Formula  Symmetry  Case  Functional  Remark  Result  measured
skippenite (Bi2Se2Te)  R-3m  -  r²SCAN+D3(BJ)  -  calculated E_gap 0.80 eV  Bi2Se2Te (alloy, R-3m): band gap = 0.25 eV (ARPES at 10-80 K)
AlGaO3  R-3  (0001) surface, 17.7 Å film  HSE06@PBE  -  EA 2.34 eV  -
Bi3Sb3Se3Te2S4  -  2D form  DFT-LDA  -  ionization potential (IP) 5.83 eV  -
A15 Ti3Ir  -  neutral vacancy on the iridium sublattice, 32-atom cell, Ti-rich  PET-MAD-S 1.6 (machine-learned potential)  -  formation enthalpy 2.65 eV  -
W2Co2BAs(100) surface  Pmn2_1  5.1 Å film  DFT-LDA  -  calculated E_gap 0.00 eV  -
MnFeNi  P3m1  -  DFT (PBEsol)  -  C13 129.2 GPa; C33 558.9 GPa; C44 118.7 GPa; Poisson's ratio (Hill) 0.279; polycrystalline longitudinal elastic wave velocity v_l 7.194 km/s; transverse acoustic velocity v_T in polycrystalline form 3.985 km/s  -
ordered Sn0.25Si0.75  C2/m  -  GW (G0W0@PBE)  -  calculated E_gap 0.57 eV  -
BaSrZrGeO6  F-43m  neutral strontium-on-barium antisite, 40-atom cell, from the pure elements  DFT-LDA  doubtful: it includes the strain energy of another functional's geometry  formation enthalpy 0.03 eV  -
lonsdaleite (C)  P6_3/mmc  (0001) facet, 12.5 Å film, hydrogen-capped  HSE06@PBE  -  calculated E_gap 3.04 eV  bulk C (diamond, Fd-3m): band gap = 5.47 eV (300 K)
Mg2ZnO3  Immm  -  rigid-ion Morse (force field)  -  volume 9.4 Å³/atom  -
wurtzite AlN  -  -  DFT (PBE)  -  C44 111.3 GPa; Poisson's ratio (Hill) 0.242; polycrystalline longitudinal elastic wave velocity v_l 10.52 km/s; transverse acoustic velocity v_T in polycrystalline form 6.137 km/s; Debye temperature from elastic constants 921.2 K  C44 = 118 GPa (hexagonal, single crystal, 298 K), Poisson's ratio = 0.25 (hexagonal, ceramic), longitudinal speed of sound = 11354 m/s (wurtzite), transverse speed of sound = 6.27 km/s (typical polycrystalline ceramic, density 3.23 g/cm3), Debye temperature = 1150 K (wurtzite)
Zr4C3N  Pm-3m  -  DFT (PBE)  -  near-Fermi-level density of states (DOS, window half-width ≈ 0.4 eV) 0.203 states/eV per atom; ΔH_mix relative to ZrN (Fm-3m) and ZrC (Fm-3m) -42.94 meV/atom  -
InGaAlAs3  -  thin film exposing the (11-20) face, about 8 Å thick (on the ordered crystal's own axes), with P for the outermost As  DFT (PBE)  -  ionization potential (IP) 5.06 eV  -
α-SnS  Pnma  neutral Li interstitial, 32-atom cell, S-rich  r²SCAN+rVV10  -  formation enthalpy -0.13 eV  -
zinc blende InAs  -  neutral indium-on-arsenic antisite, 32-atom cell  DFT (PBEsol)  doubtful: the moment doesn't fit the electron count, so bands are partly filled on this k-mesh  cell spin magnetic moment 0.963 Bohr magnetons; maximum spin magnetic moment on a single atom 0.083 Bohr magnetons  -
Ag11CuSn4  Fmm2  neutral vacancy on the silver sublattice (site 4 of 5), 32-atom cell  DFT-LDA  -  near-Fermi-level density of states (DOS, window half-width ≈ 0.4 eV) 0.284 states/eV per atom  -